When an ultrathin sheet of indium monotelluride (InTe) (space group R3m) (3-layer-thick film) is calculated with PBEsol+D3(BJ) (remark: doubtful), the E_vac − E_CBM is 4.20 eV.
When a sheet of BiSbSTe2 (space group R3m) (1 layer) is calculated with PBE+D3(BJ) (remark: doubtful), the E_vac − E_CBM is 4.87 eV.
We ran DFT-LDA on the (0001) surface of GaAlO3 (space group R-3) (4.4 Å film) and found that its E_vac − E_CBM is 3.48 eV.
When a (11-20) slab of wurtzite zinc(II) oxide (space group P63mc) (d_slab = 9.9 Å) is calculated with DFT-LDA, the E_vac − E_CBM is 5.33 eV. In experiments on it, the electron affinity is 4.38 eV ((11-20) face).
When a (010) slab of scandium tantalate (ScTaO4) (space group P-1) (d_slab = 5.1 Å) is calculated with hybrid DFT (HSE06), the E_vac − E_CBM is 1.20 eV.
When a (11-20) slab of aluminum monoxycarbide (Al2CO) (space group P-6m2) (d_slab = 8.7 Å) is calculated with DFT (PBEsol), the E_vac − E_CBM is 3.00 eV.
When a (11-20) slab of ordered In0.5Al0.5YN2 (space group P3m1) (d_slab = 3.6 Å) is calculated with DFT (PBEsol), the E_vac − E_CBM is 2.31 eV.
We ran DFT (r2SCAN) on the (100) surface of rutile-type ZrO2 (space group P42/mnm) (7.4 Å film) and found that its E_vac − E_CBM is 3.81 eV. Experimentally, ZrO2 (phase not stated) has an electron affinity of 2.4 eV.
We ran rev-vdW-DF2 on a thin (001)-oriented layer of PdSr2O3 (about 13 Å thick, with calcium in place of the outermost strontium) and found that its E_vac − E_CBM is 3.40 eV.
We ran DFT (PBEsol) on a thin (11-20)-oriented layer of Cd2PCl (around 9 Å in thickness, indices relative to the ordered structure's axes, outermost P exchanged for Sb) and found that its E_vac − E_CBM is 4.31 eV.
We ran DFT (PBEsol) on a (110) slab of ordered Ga0.5Al0.5As (space group Pmn21) (d_slab = 7.2 Å) and found that its E_vac − E_CBM is 3.85 eV.
When a (010) slab of Sc2InN3 (space group Immm) (d_slab = 4.5 Å) is calculated with DFT (PBEsol), the E_vac − E_CBM is 2.75 eV.